DFT-HSE06 gives MgBiS2Br [C2/m] a hole mass (harmonic mean over directions) of 1.490 m_e, a shear modulus (Hill average) of 23.69 GPa, a Young's modulus (Hill average) of 58.22 GPa, a Poisson's ratio (Hill average) of 0.229, a longitudinal speed of sound in a polycrystal of 3.598 km/s and a transverse speed of sound in a polycrystal of 2.134 km/s.

vdW-DF-cx gives Bi₃AsSe₃Te₃ [#160] a calculated band gap of 0.43 eV.

DFT-r2SCAN predicts that MgAg2SiS4 [I-42m] (at 2 GPa) has a lattice constant a of 5.414 Å, a lattice constant c of 11.50 Å, a density of 3.906 g/cm³, a mean distance to the nearest neighbour of 2.265 Å, a shortest distance from S to its first shell of neighbours of 2.127 Å and a longest distance from S to its first shell of neighbours of 2.127 Å.

PET-OMat-S (machine-learned potential) predicts that hexagonal cesium magnesium trichloride [#194] has a volume of 30.2 Å³ per atom.

DFT-PBEsol gives Al₄NP₃ [#38] a bulk modulus of 98 GPa.

AM05 predicts that TaTiCd [#129] has a density of states within about 0.2 eV of the Fermi level of 0.765 states/eV per atom.

DFT-r2SCAN gives Ag₆P₂O₆SeS [#146] a calculated band gap of 1.22 eV.

SCAN+rVV10 gives InCuSc [#194] an energy of formation of -0.46 eV per atom.

PET-OMat-S (machine-learned potential) gives NiRuHfSi₂ [#119] an energy of formation of -0.72 eV per atom.

DFT-HSE06 gives Zn₂MgTe₃ [#115] a calculated smallest direct gap of 2.453 eV.

DFT-PBEsol gives BaSrCaFeO6 [F-43m] a calculated band gap of 0.00 eV.

Measurements on unstrained Ta (Im-3m) find a plasma energy of 7.2 eV (295 K, Drude fit). DFT (LDA) gives Ta (tantalum metal) [#229] (biaxially strained by -1.5% in the (111) plane) a density of states within about 0.2 eV of the Fermi level of 1.385 states/eV per atom, a mean Fermi velocity of 5.874 10⁵ m/s, a Drude plasma energy (mean over directions) of 9.089 eV, a Drude plasma energy (in the basal plane) of 9.082 eV, a Drude plasma energy (along c) of 9.102 eV and a resistivity times mean free path, ρλ (mean over directions) of 4.094 10⁻¹⁶ Ω m².

DFT-r2SCAN predicts that GaLuF₆ [#148] (remark: without LO-TO splitting) has a top optical phonon of 635 cm⁻¹.

GLLB-SC predicts that Cd₂Zn₄Te₅Se [#8] has a hole mass (harmonic mean over directions) of 0.240 m_e.

PET-MAD-S 1.6 (machine-learned potential) gives AuSrBaGe [#160] a bulk modulus of 18 GPa.

PET-MAD-S 1.6 (machine-learned potential) predicts that AlBP₂ [#115] has a lowest optical phonon at the zone centre (negative if imaginary) of 206.6 cm⁻¹.

AM05 predicts that Zn₂Au₂Sr [#69] has a density of states within about 0.4 eV of the Fermi level of 0.420 states/eV per atom.

DFT-r2SCAN gives CoAg5 [Cmmm] (remark: not the ground state) an energy of formation of 0.18 eV per atom.

DFT-PBEsol gives Cu₄IrTi [#216] (remark: without LO-TO splitting) a top optical phonon of 406 cm⁻¹.

rVV10 predicts that Nb₃WSSe₇ [#156] has a volume of 22.2 Å³ per atom.

WC gives W2IrNi [P4/mmm] an energy of formation of -0.12 eV per atom.

DFT-r2SCAN gives Zn₃MgSe₂Te₂ [#156] (biaxially strained by -3.6% in the (0001) plane) a calculated smallest direct gap of 1.119 eV.

vdW-DF3-opt1 gives ZnCd₃O₄ [#215] (remark: without LO-TO splitting) a top optical phonon of 494 cm⁻¹.

DFT-HSE06 gives AlLiRb₂F₆ [#164] an energy of formation of -3.31 eV per atom.

Experiment gives unstrained C (diamond, Fd-3m) a smallest direct gap of 7.4 eV (298 K). DFT (LDA) gives C (carbon) [#227] (sheared by +3% between the [110] and [001] axes) a calculated smallest direct gap of 5.079 eV.

DFT-HSE06 predicts that tetragonal barium tungstate (biaxially strained by -2% in the (001) plane) has a calculated band gap of 6.37 eV.

TM gives Ag₄PdNiY₆ [#12] a density of states within about 0.4 eV of the Fermi level of 0.734 states/eV per atom.

PET-MAD-S 1.6 (machine-learned potential) gives AlAgZn [P-6m2] a volume of 16.3 Å³ per atom.

DFT-PBEsol predicts that ZnMgSe₂ [#122] has a mean electron mass of 0.14 electron masses.

SOGGA gives CsHF [#12] (at a pressure of 1.5 GPa) (remark: without LO-TO splitting) a top optical phonon of 3871 cm⁻¹.

WC predicts that AlWTi₂ [#123] has a density of states within about 0.2 eV of the Fermi level of 0.606 states/eV per atom and a mean Fermi velocity of 3.876 10⁵ m/s.

DFT-HSE06 gives Y₃GeTe₂ [#164] a density of states within about 0.2 eV of the Fermi level of 0.298 states/eV per atom.